SiAsS (space group P-1) by G0W0 with spin-orbit coupling → calculated band gap E_g 2.37 eV
TiVO4 (space group C2221) by r2SCANh → calculated band gap E_g 1.45 eV
Sr3Ni2O5 (space group Immm) by r2SCAN+U → calculated band gap E_g 0.87 eV
NaBiTi2O6 (space group R3) by HSE06 → calculated band gap E_g 4.05 eV; vs lab value: NaBiTi2O6 (alloy, R3c): band gap = 3.26 eV (diffuse reflectance)
orthorhombic CsH2AsO4 by HSE06 → calculated band gap E_g 6.14 eV
(SeOF3)(PF6) (space group Pnma) by r2SCAN+rVV10 → calculated band gap E_g 2.57 eV
V2O5 (space group Pmmn) by HSE06 → calculated band gap E_g 3.73 eV; vs lab value: optical gap = 2.47 eV (orthorhombic alpha-V2O5, powder, UV-Vis absorption)
Al2SnO4 (space group Ama2) by HSE06 → calculated band gap E_g 4.68 eV
MgFe(CO3)2 (space group R-3) by r2SCAN → calculated band gap E_g 1.03 eV
C6H3N2SBr (space group P-1) by HSE06 → calculated band gap E_g 3.25 eV
ZnBeTe2 (space group P-4m2) by G0W0 with spin-orbit coupling → calculated band gap E_g 2.74 eV
KCo2Se3 (space group Cmcm) by r2SCAN → calculated band gap E_g 0.00 eV
Sr2AuIn5 (space group Cmcm) by HSE06 → calculated band gap E_g 0.00 eV
InNb3O9 (space group P21) by an optimally tuned hybrid with spin-orbit coupling → calculated band gap E_g 4.55 eV
SnP2S6 (space group R3) by HSE06 → calculated band gap E_g 2.16 eV; vs lab value: band gap = 2.3 eV (layered rhombohedral R3, single crystal, UV-Vis-NIR transmission)
Ca3Si4P6 (space group P21/m) by DD-r2SCANH → calculated band gap E_g 1.06 eV
Y2ScN3 (space group P-3m1) by G0W0 with spin-orbit coupling → calculated band gap E_g 1.08 eV
zincblende RuN by r2SCAN → calculated band gap E_g 0.00 eV
LiC3O3N3H3Cl (space group R3m) by HSE06 → calculated band gap E_g 6.41 eV
Ca5P8 (space group C2/m) by HSE06 → calculated band gap E_g 1.86 eV
MgNb4O10 (space group P1) by HSE06 → calculated band gap E_g 1.26 eV
BaHgS2 (space group Pmc21) by r2SCANh → calculated band gap E_g 2.01 eV
Si2Se (space group Cmcm) by r2SCAN → calculated band gap E_g 0.14 eV
LaZnAl3 (space group I4mm) by r2SCAN → calculated band gap E_g 0.00 eV
Sr2ZnN2 (space group I4/mmm) by r2SCAN+rVV10 → calculated band gap E_g 1.11 eV
Ba4SnS5 (space group Cm) by G0W0 with spin-orbit coupling → calculated band gap E_g 2.44 eV
Zn2SnSiP4 (space group I-4) by HSE06 → calculated band gap E_g 1.95 eV
InAsO3 (space group R3m) by HSE06 → calculated band gap E_g 4.29 eV
anti-K2NiF4-type Sr4Sb2O by HSE06 → calculated band gap E_g 1.56 eV
Sc2GeSe (space group I41/amd) by r2SCAN → calculated band gap E_g 0.00 eV
PbZrO4 (space group P2/c) by HSEsol → calculated band gap E_g 3.57 eV
NbRu (space group P4/mmm) by r2SCAN+rVV10 → calculated band gap E_g 0.00 eV